Task: estimate the DFT (r2SCAN) result for MoH2 [P63mc].
Answer: mean atomic volume 6.9 A^3/atom

Q: What does DFT (r2SCAN) give for AgNbO3 [Pnma]?
A: The mean atomic volume is 12.2 A^3/atom.
In experiments on AgNbO3 (Pbcm), the volume is 12.15 Å³/atom (292 K, diffraction).